orthorhombic InGa₂P₃ (space group Cmc2₁, No. 36), +2% strain along [100], no Poisson relaxation by HSE06@PBE → calculated minimum direct band gap 1.688 eV
Al4SbPAs2 (space group Pm), -0.75% uniaxial strain along [001] by HSE06@PBE → calculated minimum direct band gap 1.343 eV
ordered SiAs₀.₅P₀.₅, 2D sheet, +2% equibiaxial in-plane strain by DFT (PBE) → calculated minimum direct band gap 1.652 eV
orthorhombic Ag₂PbGeTe₄ (space group Ama2, No. 40) by TPSS → calculated minimum direct band gap 0.534 eV
Sr2HfPbO6 (space group Fm-3m), at 5 GPa by HSE03 → calculated minimum direct band gap 4.391 eV
monoclinic SnCl₄ (space group P2/c, No. 13), keeping the ZrCl₄ lattice by PBE+D3(BJ) → calculated minimum direct band gap 2.338 eV
trigonal BaK₂S₂ (space group P3̄m1, No. 164), +1% uniaxial strain parallel to [112̄0] by r²SCAN+rVV10 → calculated minimum direct band gap 3.253 eV
2H-SnS₂ (space group P3̄m1, No. 164), +0.8% (0001) biaxial strain by GW (G₀W₀@LDA) → calculated minimum direct band gap 2.309 eV; vs measured: unstrained SnS2 (CdI2 type, P-3m1): smallest direct gap 2.88 eV (single crystal, forbidden direct transitions, optical absorption)
orthorhombic GeHfO₄ (space group Cmmm, No. 65) by hybrid DFT (HSE06) → calculated minimum direct band gap 3.127 eV
LaNbO4 (space group I41/a), at 6 GPa by r²SCAN+D3(BJ)-ATM → calculated minimum direct band gap 4.785 eV; vs measured: LaNbO4 (monoclinic fergusonite, C2/c) at ambient pressure: band gap 4.35 eV (powder, UV-vis diffuse reflectance)
Sb2S3, sheet, +0.5% biaxial strain in its plane by PBEsol+D3 → calculated minimum direct band gap 0.979 eV
triclinic Ca₂MgH₄Bi₂O₁₀ (space group P1̄, No. 2) by HSE06@PBE → calculated minimum direct band gap 3.142 eV